Simulation summary

Crystal & Space group & System & Theory & Remark & Calculated lowest direct band-gap energy E_dir [eV] & observed \\
\hline
γ-HMnO₂ & P2₁/c, No. 14 & - & PBEsol & - & 0.867 & - \\
As₃In₂GaSe₆Te₃ & - & freestanding sheet, at the lattice parameters of Sb₃In₂GaSe₆Te₃ & PBE & - & 0.906 & - \\
P-aurous bromide & - & - & HSE06@PBE & - & 2.415 & - \\
Al₂YLaO₆ & R32, No. 155 & +1.2% (0001) biaxial strain & r2SCAN & - & 5.131 & - \\
Al₂PAs & Pmn2₁, No. 31 & +1.6% (001) biaxial strain & PBE & - & 1.581 & - \\
GeSe (germanium(II) selenide) & - & freestanding sheet & HSEsol & - & 1.348 & - \\
Zr₂SrBaO₆ & Fm3̄m, No. 225 & - & TPSS & - & 3.437 & - \\
Al₄SbAs₂P & P4̄2m, No. 111 & at the lattice parameters of Ga₄SbAs₂P & PBE & - & 0.621 & - \\
NbGaSr₃O₇ & I4mm, No. 107 & +2% (001) biaxial strain & r2SCAN & - & 1.175 & - \\
AuTeI & P2₁/c, No. 14 & -1.5% (010) biaxial strain & PBE0@PBE & - & 1.906 & unstrained AuTeI (P21/c): optical gap = 0.9 eV (approximate value, spectral reflectance) \\
BiSbCl3I3 & P3 & - & PBEsol+D3(BJ) & - & 2.123 & - \\
Al₂AsSb & P4̄m2, No. 115 & (001)-plane biaxial strain: +2%, cell clamped out of plane & GW (G₀W₀@PBE) & - & 0.989 & - \\
As₂S₃ (diarsenic trisulfide) & - & freestanding sheet, +1% in-plane uniaxial strain perpendicular to the shortest lattice vector & HSE06@PBE & - & 3.231 & - \\
PbCu₂GeS₄ & I4̄, No. 82 & +1.2% (001) biaxial strain & WC & - & 0.938 & unstrained PbCu2GeS4 (P31): smallest direct gap = 1.78 eV (powder, diffuse reflectance) \\
3C-SiC & F-43m & +1.5% uniaxial strain along [110], other dimensions held & HSE06 & - & 5.597 & unstrained SiC (3C, F-43m): smallest direct gap = 5.8 eV (X5v-X1c critical point transition, assigned with band calculation, reflectivity) \\
Zr₃HfO₈ & P4̄2m, No. 111 & -2% (110) biaxial strain & HSE06 & - & 5.804 & - \\
SiC₃ & R3m, No. 160 & - & GFN1-xTB (tight binding) & - & 3.240 & - \\
GeSi₂O₆ & C222, No. 21 & - & HSE06 & - & 6.454 & - \\
Cd₂SeTe & P3m1, No. 156 & +2.4% (0001) biaxial strain & HSE06@PBE & - & 0.832 & - \\
ZrSnS4 & P-4m2 & - & LAK & doubtful: the gap is so narrow that the bands may be crossed or inverted & 0.098 & - \\
BaSrTi₂O₆ (BST 50/50) & P4/mmm, No. 123 & pressure: 3 GPa & HSEsol & - & 3.240 & BaSrTi2O6 (alloy, Pm-3m): smallest direct gap = 3.96 eV (film, optical transmittance) \\
SnGeBi4Te8 & - & sheet, +1% uniaxial strain in its plane, at right angles to a shortest lattice vector & LDA & - & 0.472 & - \\
Sn₂TiS₆ & - & freestanding sheet, isotropic in-plane strain of +0.75% & PBEsol & - & 0.932 & - \\
AlInLi₂S₄ & I4̄, No. 82 & - & PBE & - & 2.992 & - \\